{"compound": "ordered Mg0.5Hg0.5Se", "space_group": "I-42d", "system": "uniaxial [001] strain of -1%", "method": "PET-OMat-S (machine-learned potential)", "remark": "without LO-TO splitting", "ω_max(Γ) [cm⁻¹]": 271}
{"compound": "FeSrGe", "space_group": "P4/nmm", "method": "AM05", "remark": "not the ground state", "magnetization M [μ_B/atom]": 0.5}
{"compound": "CuRu3Y2", "space_group": "R-3m", "method": "PBEsol", "electron-phonon resistivity at 300 K [micro-ohm cm]": 59}
{"compound": "TaSc2LiO6", "space_group": "R3", "system": "(0001)-plane biaxial strain: +1.5%", "method": "r2SCAN+D3(BJ)", "calculated smallest valence-to-conduction band gap at the same k-point [eV]": 4.736}
{"compound": "MoWTaN3", "space_group": "R3", "method": "r2SCAN", "D_calc [g/cm³]": 13.45, "mean nearest-neighbour distance [angstrom]": 2.188, "a-axis lattice constant [angstrom]": 5.008, "c lattice constant [angstrom]": 8.572, "average N-site bond length (6 nearest neighbors) [angstrom]": 2.197}
{"compound": "Ni2YMgP2", "space_group": "P-3m1", "method": "r2SCAN", "N(E) within ~0.2 eV of EF [states/eV per atom]": 0.368, "direction-averaged ωp [eV]": 4.135, "intraband plasma energy for polarisation parallel to the basal plane [eV]": 4.923, "product of resistivity and electron mean free path, averaged over directions [10⁻¹⁶ Ω m²]": 17.97, "ρλ perpendicular to the c-axis [10⁻¹⁶ Ω m²]": 13.13}
{"compound": "GaAgPt2", "space_group": "I4/mmm", "method": "WC", "V/N [Å³ per atom]": 15}
{"compound": "Pb2Hg2MgS5", "space_group": "Imm2", "method": "PBEsol+D3(BJ)", "E_form [eV atom⁻¹]": -0.6}
{"compound": "InAuSe4", "space_group": "C2/m", "method": "PBEsol", "N(E) within ~0.2 eV of EF [states/eV per atom]": 0.343}
{"compound": "Na2SrGeCl6", "space_group": "R3", "method": "evGW0@PBEsol", "calculated smallest valence-to-conduction band gap at the same k-point [eV]": 6.265}
{"compound": "TlPd5As", "space_group": "P4/mmm", "method": "HSEsol", "lowest ω_opt(Γ) (< 0 if imaginary) [cm⁻¹]": 83.28}
{"compound": "cubic perovskite CaSnO3", "space_group": "Pm-3m", "method": "r2SCAN", "remark": "without LO-TO splitting", "ω_max(Γ) [cm⁻¹]": 757}
{"compound": "RhNaK2I4Br2", "space_group": "C2/m", "method": "PBEsol", "remark": "doubtful", "hole effective mass (harmonic mean over directions) [mₑ]": 2.842}
{"compound": "AlMoMnW", "space_group": "F-43m", "method": "SCAN", "calculated band-gap energy [eV]": 0.0}
{"compound": "Ir3Hf", "space_group": "Pm-3m", "method": "PBEsol", "V/N [Å³ per atom]": 15, "lab value": "volume 15.23 Å³/atom (diffraction)"}
{"compound": "PdPtFe2", "space_group": "P4/mmm", "system": "+2.4% biaxial (001) strain at constant perpendicular cell length", "method": "HSE06", "magnetization M [μ_B/atom]": 1.9}
{"compound": "GaAlIn2S4", "space_group": "Cm", "method": "HSE06", "calculated smallest valence-to-conduction band gap at the same k-point [eV]": 2.030}
{"compound": "TiAl3-type Ni3Ta", "system": "-3.6% biaxial (001) strain at constant perpendicular cell length", "method": "EAM (force field)", "strain energy [meV atom⁻¹]": 54.13, "average in-plane stress (σxx + σyy)/2 (tensile > 0) [GPa]": -21.87}
{"compound": "GaAl2B2N5", "space_group": "Cm", "method": "r2SCAN+D3(BJ)-ATM", "lowest ω_opt(Γ) (< 0 if imaginary) [cm⁻¹]": 182.2, "mean high-frequency relative permittivity": 4.754, "orientationally averaged refractive index in the long-wavelength limit": 2.180}
{"compound": "PbCd4S3Se2", "space_group": "C2/m", "method": "r2SCAN", "E_form [eV atom⁻¹]": -0.7}
{"compound": "TaLaBa2O6", "space_group": "C2/m", "system": "(001)-plane biaxial strain: -3%", "method": "LDA", "strain energy [meV atom⁻¹]": 16.54, "average in-plane stress (σxx + σyy)/2 (tensile > 0) [GPa]": -5.671}
{"compound": "SrLa", "space_group": "P-3m1", "system": "on the lattice of CaLa", "method": "LDA (VWN)", "remark": "doubtful", "mean Fermi velocity ⟨vF⟩ [10⁵ m/s]": 2.008}
{"compound": "KInAg2F4", "space_group": "Pm", "method": "LDA", "V/N [Å³ per atom]": 15}
{"compound": "ZrTiGe2As2", "space_group": "P4mm", "method": "WC", "E_form [eV atom⁻¹]": -0.7}